{"compound": "tetragonal Bi₂TiAlO₆", "space_group": "P4/mmm", "system": "P = 6 GPa", "method": "GGA-PBE", "V/N [Å³/atom]": 11.4}
{"compound": "monoclinic MnCoB₈", "space_group": "P2/m", "method": "GGA-PBE", "electronic density of states near the Fermi level (within about 0.2 eV) [states/eV per atom]": 0.352, "spin polarisation near the Fermi level [%]": -3.97, "maximum spin magnetic moment on a single atom [μB]": 0.602}
{"compound": "orthorhombic ordered Sn₀.₁₂₅Si₀.₃₇₅Ge₀.₅", "space_group": "Amm2", "system": "under biaxial strain of -3% in the (001) plane", "method": "DFT-LDA", "V/N [Å³/atom]": 21.3}
{"compound": "monoclinic MgScGaSnN₄", "space_group": "Pm", "method": "GGA-PBEsol", "remark": "without LO-TO splitting", "highest phonon wavenumber at q = 0 (without LO–TO splitting) [cm-1]": 677}
{"compound": "monoclinic HfWO₅", "space_group": "Pm", "system": "under biaxial strain of +0.75% in the (100) plane", "method": "GGA-PBE", "a-axis length [Å]": 3.905, "lattice parameter b [Å]": 3.854, "lattice parameter c [Å]": 6.709, "calculated density [g/cc]": 7.393, "mean NN distance [Å]": 1.910, "distance from oxygen to the closest atom in its first coordination shell [Å]": 1.802}
{"compound": "MnFe3Ni4", "space_group": "P2/m", "method": "LDA (VWN)", "electronic density of states near the Fermi level (within about 0.2 eV) [states/eV per atom]": 1.036, "spin polarisation near the Fermi level [%]": 21.58, "maximum spin magnetic moment on a single atom [μB]": 2.426}
{"compound": "orthorhombic ordered BaZr₀.₅Ti₀.₅O₃", "space_group": "Amm2", "system": "under biaxial strain of +2% in the (100) plane", "method": "GGA-PBE", "remark": "doubtful", "distance from barium to the closest atom in its first coordination shell [Å]": 2.815}
{"compound": "orthorhombic BaCa₂P₂", "space_group": "Cmc2₁", "method": "MACE-MPA-0 (machine-learned potential)", "E_form [eV per atom]": -1.09}
{"compound": "rhombohedral AgInSSe", "space_group": "R3m", "method": "GGA-PBEsol", "calculated band-gap energy [eV]": 0.00}
{"compound": "monoclinic Fe₃Ni₄", "space_group": "C2/m", "system": "under biaxial strain of -1% in the (100) plane", "method": "EAM (force field)", "V/N [Å³/atom]": 10.5}
{"compound": "orthorhombic Ni₃In₃Sb₂", "space_group": "Pmm2", "method": "GGA-PBE", "V/N [Å³/atom]": 21.2}
{"compound": "monoclinic GdPd₃As₂", "space_group": "C2/m", "method": "PBE+U", "V/N [Å³/atom]": 18.3}
{"compound": "orthorhombic PtNi₃Ge₄", "space_group": "Pmc2₁", "system": "uniaxial [100] strain of +3%", "method": "WC", "V/N [Å³/atom]": 14.2}
{"compound": "trigonal MgGeNP", "space_group": "P3m1", "system": "uniaxial [11-20] strain of +2%", "method": "LAK", "hole effective mass (harmonic mean over directions) [m_0]": 0.392}
{"compound": "tetragonal Sr₂SbH", "space_group": "P4/mmm", "method": "GGA-PBE", "V/N [Å³/atom]": 30.8}
{"compound": "trigonal CaMg₂Bi₂", "space_group": "P-3m1", "method": "r²SCAN+D4", "stiffness matrix element C13 [GPa]": 20.26, "stiffness matrix element C33 [GPa]": 69.60, "stiffness matrix element C44 [GPa]": 28.02, "Poisson's ratio (Hill)": 0.226, "polycrystalline longitudinal sound velocity [km s⁻¹]": 3.656, "transverse elastic wave velocity in the polycrystal [km s⁻¹]": 2.176}
{"compound": "CdZn3Te4", "space_group": "Cm", "system": "-2.25% biaxial strain in the (001) plane", "method": "revPBE", "electron effective mass [m_0]": 0.10}
{"compound": "orthorhombic indium(II) sulfide", "space_group": "Pnnm", "method": "MACE-MPA-0 (machine-learned potential)", "VRH shear modulus G [GPa]": 16.13, "VRH Young's modulus [GPa]": 41.00, "Poisson's ratio (Hill)": 0.271, "polycrystalline longitudinal sound velocity [km s⁻¹]": 3.238, "transverse elastic wave velocity in the polycrystal [km s⁻¹]": 1.816, "Debye temperature ΘD from the average sound velocity [K]": 206.0}
{"compound": "monoclinic AgCrZrS₄", "space_group": "P2/m", "method": "HSEsol", "maximum spin magnetic moment on a single atom [μB]": 3.097}
{"compound": "rock-salt TiN", "space_group": "Fm-3m", "method": "GGA-PBEsol", "remark": "doubtful", "stiffness matrix element C11 [GPa]": 640.1, "Poisson's ratio (Hill)": 0.229, "polycrystalline longitudinal sound velocity [km s⁻¹]": 10.13, "measured": "C11 625 GPa (cubic), Poisson's ratio 0.19 (cubic), longitudinal speed of sound 9.4 km/s (Brillouin scattering)"}
{"compound": "SnSb₂Se₂Te₂", "system": "2D sheet", "method": "rSCAN", "remark": "doubtful", "ionization energy [eV]": 4.70}
{"compound": "orthorhombic Li₂CoCl₄", "space_group": "Cmmm", "system": "uniaxial [100] strain of +1.6%", "method": "LDA+U", "magnetic moment [μ_B/atom]": 0.43, "measured": "unstrained Li2CoCl4 (Cmmm): saturation moment per atom 0.34 μB (powder, in a saturating field, 2.5 K, SQUID magnetisation at 70 kOe)"}
{"compound": "ordered PtSe₀.₅Te₀.₅", "system": "2D sheet, in the unit cell of Pt₂STe", "method": "DFT-LDA", "remark": "doubtful", "work function φ [eV]": 4.76}
{"compound": "orthorhombic Ni₃Pd", "space_group": "Cmmm", "method": "GGA-PBEsol", "electronic density of states near the Fermi level (within about 0.2 eV) [states/eV per atom]": 1.532, "avg. Fermi velocity vF [10⁵ m/s]": 2.702, "spin polarisation near the Fermi level [%]": -67.55, "maximum spin magnetic moment on a single atom [μB]": 0.708}